C16H8F6O6S2 (P-1): theory against experiment

Volume. Calculations give 11.3 Å³/atom with PET-OMAD-S+D3(BJ) (machine-learned potential), 11.13 Å³/atom with r2SCAN+D4, 11.13 Å³/atom with rVV10, 11.31 Å³/atom with HSE06+D3, 11.08 Å³/atom with r2SCAN+D3(BJ) and 10.89 Å³/atom with r2SCAN+rVV10. Measurements give 11.34 Å³/atom (100 K, diffraction).